Calculated properties

PET-OMat-S (machine-learned potential) gives Cd2 Cu2 N1 [P4/mmm] a volume per atom of 16.3 Å^3/atom.
SevenNet-l3i5 (machine-learned potential) gives copper nitride (Cu3N) [P6322] a volume per atom of 11.2 Å^3/atom. In the lab, Cu3N (Pm-3m) shows a volume of 13.87 Å³/atom (diffraction).
LDA gives MoGeSi [I4mm] (+2.4% biaxial strain in the (001) plane) a volume per atom of 14.3 Å^3/atom.
PET-OMat-S (machine-learned potential) predicts that Co3 Fe1 Nb2 [P63/mmc] has a volume per atom of 12.8 Å^3/atom.
LDA gives gallium phosphate (GaPO4) [I-4] a volume per atom of 14.4 Å^3/atom. As measured, GaPO4 (P3121) has a volume of 12.74 Å³/atom (293 K, diffraction).
EAM (force field) predicts that Au3 Co3 Fe2 [Pmmm] (at 16 GPa) has a volume per atom of 12.3 Å^3/atom.
PBEsol gives rock-salt lanthanum phosphide (under biaxial strain of -1.2% in the (001) plane) a volume per atom of 26.2 Å^3/atom. When unstrained LaP (Fm-3m) is measured, the volume is 27.34 Å³/atom (diffraction).
SevenNet-0 (machine-learned potential) predicts that Ba1 O6 Pb1 Sr1 Zr1 [Pmmm] has a volume per atom of 15.6 Å^3/atom.
LDA gives Al1 Ca1 La1 O4 [I4mm] a volume per atom of 11.6 Å^3/atom.
LDA predicts that L10 NiFe [P4/mmm] has a volume per atom of 10.3 Å^3/atom. As measured, it has a volume of 11.49 Å³/atom (diffraction).
rigid-ion Morse (force field) gives Ba6 Ge1 O10 Si1 [I-42m] (under biaxial strain of -1% in the (110) plane) a volume per atom of 17.1 Å^3/atom.
PBEsol predicts that Hg2 Sb2 Te5 [P-3m1] (43% unlike-species pairs, P-3m1 ordering) has a volume per atom of 29.3 Å^3/atom.
rev-vdW-DF2 predicts that Al1 Ga1 N1 Sb1 [R3m] has a volume per atom of 18.6 Å^3/atom.
PBE+D3(BJ) predicts that Nb1 Re1 S2 Se2 [P-6m2] has a volume per atom of 19.2 Å^3/atom.
PBEsol predicts that ordered In0.75Al0.25Sb [R3m] has a volume per atom of 33.3 Å^3/atom.
rigid-ion Morse (force field) predicts that ordered Mg0.5Zn0.5O [Pmc21] has a volume per atom of 11.8 Å^3/atom.
PBE predicts that Pb1 Sr1 [Cmcm] has a volume per atom of 37.5 Å^3/atom. In the lab, it shows a volume of 35.66 Å³/atom (diffraction).
PBEsol gives C1 Hf1 Si1 W1 [R3m] (uniaxially strained by +1% along [1-100]) a volume per atom of 14.0 Å^3/atom.
PBEsol gives Ga5 In1 P6 [P3m1] a volume per atom of 20.9 Å^3/atom.
r2SCAN predicts that Br1 Co2 P1 [P-6m2] (under biaxial strain of -0.5% in the (0001) plane) has a volume per atom of 14.1 Å^3/atom.
PBE predicts that Co3 Li4 Mn1 O8 [P2/m] has a volume per atom of 8.5 Å^3/atom.
r2SCAN+D3(BJ) gives TiO2 [P6222] a volume per atom of 19.6 Å^3/atom. In the lab, TiO2 (P42/mnm) shows a volume of 10.38 Å³/atom (diffraction).
PET-MAD-S 1.6 (machine-learned potential) predicts that C3 Ti2 Zr1 [P-3m1] has a volume per atom of 11.2 Å^3/atom.
SevenNet-l3i5 (machine-learned potential) predicts that Bi1 Nb1 O8 Sr4 [C2/m] has a volume per atom of 16.8 Å^3/atom.
LDA predicts that BaSrHf2O6 [R3m] has a volume per atom of 13.8 Å^3/atom.
SevenNet-0 (machine-learned potential) predicts that As2 Ca1 V2 [P-3m1] (under biaxial strain of +1.5% in the (0001) plane) has a volume per atom of 19.8 Å^3/atom.
r2SCAN gives Pt1 Si1 Ti1 [Pnma] (under biaxial strain of +0.8% in the (001) plane) a volume per atom of 14.9 Å^3/atom.
LDA gives Al1 Ga1 In2 Se6 [Cm] a volume per atom of 23.7 Å^3/atom.
PBE predicts that Co2 Cu1 [I4/mmm] has a volume per atom of 11.3 Å^3/atom.
PBE predicts that HfTiO4 [C2/m] (C2/m order with 25% unlike pairs) has a volume per atom of 13.2 Å^3/atom.
PBEsol predicts that Mo1 N2 Zr1 [P4/mmm] has a volume per atom of 10.8 Å^3/atom.
EAM (force field) gives TiCu [P4/nmm] (-3% biaxial strain in the (001) plane) a volume per atom of 14.7 Å^3/atom. Experimentally, unstrained TiCu (P4/nmm) has a volume of 14.22 Å³/atom (diffraction).